When vacancy-ordered double perovskite Cs2PbCl6 (Fm-3m) is calculated with GGA-PBE, the volume is 35.1 Å³ per atom. In experiments on it, the volume is 31.38 Å³/atom (diffraction).
We ran GGA-PBE on ordered In$_{0.25}$Ga$_{0.5}$Al$_{0.25}$Sb (No. 8) and found that its volume is 32.0 Å³ per atom.
When intermetallic HfScW$_{2}$Mo$_{2}$ (No. 44) is calculated with PET-MAD-S 1.6 (machine-learned potential), the volume is 18.2 Å³ per atom.
We ran GGA-PBE on defect chalcopyrite cadmium gallium selenide (biaxial ε$_{∥}$ = -1.5%, (001) plane) and found that its volume is 26.6 Å³ per atom. When unstrained CdGa2Se4 (I-4) is measured, the volume is 25.28 Å³/atom (diffraction).
We ran GGA-PBE on intermetallic ErZn$_{5}$ (No. 191) (uniaxially strained by -0.5% along [0001]) (remark: doubtful: the cells may be in different spin or electronic states, so their differences needn't come from the stated change) and found that its volume is 17.4 Å³ per atom. As measured, unstrained ErZn5 (P6/mmm) has a volume of 17.54 Å³/atom (diffraction).
We ran rigid-ion Morse (force field) on ZrTiO4 (Cmmm) and found that its volume is 11.6 Å³ per atom.
We ran PBE+D3(BJ) on 1T-tantalum diselenide and found that its volume is 21.0 Å³ per atom. When TaSe2 (P63/mmc) is measured, the volume is 21.75 Å³/atom (diffraction).
When ordered PtSi$_{0.25}$Ge$_{0.75}$ (No. 6) is calculated with optB88-vdW, the volume is 16.9 Å³ per atom.
When H$_{2}$Cd$_{2}$SiO$_{5}$ (No. 44) is calculated with r²SCAN, the volume is 14.0 Å³ per atom.
We ran GGA-PBEsol on ruthenium nickel silicide (RuNiSi$_{4}$) (No. 166) (under 3 GPa) and found that its volume is 13.7 Å³ per atom.
When PbSi$_{3}$C$_{2}$Ge$_{2}$ (No. 156) (under 6 GPa) is calculated with GFN1-xTB (tight binding), the volume is 16.3 Å³ per atom.
When copper tin molybdenum sulfide (Cu$_{2}$SnMoS$_{6}$) (No. 146) is calculated with GGA-PBE, the volume is 19.6 Å³ per atom.
We ran PET-OMat-S (machine-learned potential) on ordered HfGe$_{0.5}$Si$_{0.5}$O$_{4}$ (No. 6) and found that its volume is 10.8 Å³ per atom.
When tantalum vanadium oxide (TaVO$_{5}$) (No. 65) is calculated with PET-MAD-S 1.6 (machine-learned potential), the volume is 17.1 Å³ per atom. When TaVO5 (Pnma) is measured, the volume is 16.19 Å³/atom (diffraction).
We ran DFT-LDA on ordered WS$_{1.5}$Te$_{0.5}$ (No. 156) (ordered, space group P3m1, 20% unlike pairs) and found that its volume is 18.7 Å³ per atom.
We ran SevenNet-0 (machine-learned potential) on lead niobium tin oxide (Pb$_{2}$NbSnO$_{6}$) (No. 107) (remark: doubtful: it relaxed to a cell whose proportions differ from the given one's by over 8%) and found that its volume is 16.4 Å³ per atom.
When yttrium scandium nitride (YScN$_{2}$) (No. 12) (biaxial ε$_{∥}$ = +2%, (001) plane) is calculated with PET-MAD-S 1.6+D3(BJ) (machine-learned potential), the volume is 13.3 Å³ per atom.
When tin tetrachloride (No. 13) (biaxial ε$_{∥}$ = +1.6%, (001) plane) is calculated with r2SCAN+D3(BJ), the volume is 27.2 Å³ per atom.
We ran PBE+D3(BJ) on lead gallium telluride (PbGa$_{4}$Te$_{7}$) (No. 164) (biaxial ε$_{∥}$ = -1.5%, (0001) plane) and found that its volume is 26.6 Å³ per atom.
We ran GGA-PBE on Cd$_{4}$SnS$_{3}$Te$_{2}$ (No. 107) and found that its volume is 25.3 Å³ per atom.
When ordered Sn$_{0.5}$Ge$_{0.5}$TiO$_{4}$ (No. 47) is calculated with GGA-PBEsol, the volume is 10.6 Å³ per atom.
When ordered In$_{0.25}$Ga$_{0.375}$Al$_{0.375}$N (No. 8) (uniaxially strained by +0.5% along [001]) is calculated with SevenNet-0 (machine-learned potential), the volume is 12.4 Å³ per atom.
We ran GGA-PBEsol on Ag2Cu2Al (R3m) and found that its volume is 14.4 Å³ per atom.
We ran GGA-PBE on barium magnesium zirconium oxide (Ba$_{4}$MgZr$_{5}$O$_{15}$) (No. 65) and found that its volume is 14.8 Å³ per atom.